DFT results

trigonal Sc3B5Bi (0001) (P-3m1); DFT (r2SCAN); surface energy per unit area 0.07 J/m2
cubic TaNbWOs (F-43m); DFT (r2SCAN); formation enthalpy -0.29 eV per atom
cubic RaH2 (Fm-3m); DFT (r2SCAN); formation enthalpy -0.50 eV per atom
oP10-iron tetraboride; DFT (r2SCAN); calculated energy band gap 0.00 eV; vs observed: band gap 0 eV (a metal, no gap)
tetragonal Ti7Al13 (P4/mmm); DFT (r2SCAN) (remark: the magnetic order is undecided); maximum on-site magnetic moment 0.48 Bohr magnetons; Js 0.04 T; Fermi-level spin polarization magnitude 6 %; ferromagnetic stabilization energy relative to the lowest competing magnetic order 0.0 meV per magnetic atom
HgCd3Te4 (Amm2); G0W0 with spin-orbit coupling; calculated energy band gap 1.06 eV; vs observed: Cd0.75Hg0.25Te (alloy, F-43m): optical gap 1.15 eV (film, electrodeposited as x = 0.72, annealed at 300 C with Hg loss, optical absorption)
ZrPdSn (F-43m); DFT (r2SCAN); mass density 8.18 g/cm3; decomposition energy ΔEd (compound minus competing phases) -164 meV/atom; cohesive energy of the solid 5.21 eV per atom; vs observed: density 8.32 g/cm³ (AgAsMg type, powder, X-ray density)
monoclinic Ti3Ta2V4C6 (C2/m); DFT (r2SCAN); G 152 GPa; modulus of elasticity 377 GPa
orthorhombic InAlO3 (Pna2_1); DFT (r2SCAN); formation enthalpy -2.50 eV per atom
hexagonal Zr2CO (10-10) (P6_3mc); DFT (r2SCAN); surface energy per unit area 2.06 J/m2
Sc2SnS4 (C2/m); r²SCAN+rVV10; formation enthalpy -1.69 eV per atom
tetragonal SrAl2ThO6 (110) (P4/mmm); DFT (r2SCAN); surface energy per unit area 1.97 J/m2
trigonal TmCu3I3Cl3 (P31m); DFT (r2SCAN); G 8 GPa; modulus of elasticity 20 GPa
Hf2ZrN4 (Cmcm); TASK; TASK-calculated energy separation between the lowest direct gap and the fundamental gap 0.25 eV
cubic MnSc2O4 (Fd-3m); r²SCAN+U; maximum on-site magnetic moment 4.12 Bohr magnetons; Js 0.00 T; ferromagnetic stabilization energy relative to the lowest competing magnetic order -6 meV per magnetic atom
cubic Tl6Mo2O9 (Fm-3m); DFT (r2SCAN); mean atomic volume 21.9 Å^3/atom
tetragonal Fe2PtGe (P4/mmm); DFT (r2SCAN); mean atomic volume 13.6 Å^3/atom
orthorhombic MgHf2O5 (Cmcm); hybrid DFT (HSE06); calculated direct gap Eg^dir 6.45 eV
V3Pd (P4/nmm); DFT (r2SCAN); mean atomic volume 13.9 Å^3/atom; vs observed: V3Pd (Pm-3n): volume 14.07 Å³/atom (diffraction)
monoclinic Li11Mg2Ga5Al6O24 (C2/m); DFT (r2SCAN); mass density 4.17 g/cm3; decomposition energy ΔEd (compound minus competing phases) 29 meV/atom; cohesive energy of the solid 5.22 eV per atom
triclinic Cu11Au7Si2 (001) (P1); the study of adsorption in BEEF-vdW (on RPBE's structures); BEEF-vdW ensemble uncertainty in the H adsorption energy 0.10 eV; BEEF-vdW ensemble uncertainty in the O adsorption energy 0.19 eV; BEEF-vdW ensemble uncertainty in the adsorption energy difference between H and O 0.23 eV
ScMg2Si2 (P4/mbm); DFT (r2SCAN); bulk modulus 74 GPa
cubic nickel(II) iodate (Ni(IO3)2) (Pa-3); r²SCAN+U; formation enthalpy -0.59 eV per atom; vs observed: Ni(IO3)2 (phase not stated): formation enthalpy -116.9 kcal/mol (298 K)
trigonal MgBe2N2 (P-3m1); DFT (r2SCAN); mass density 3.09 g/cm3; decomposition energy ΔEd (compound minus competing phases) -93 meV/atom; cohesive energy of the solid 4.99 eV per atom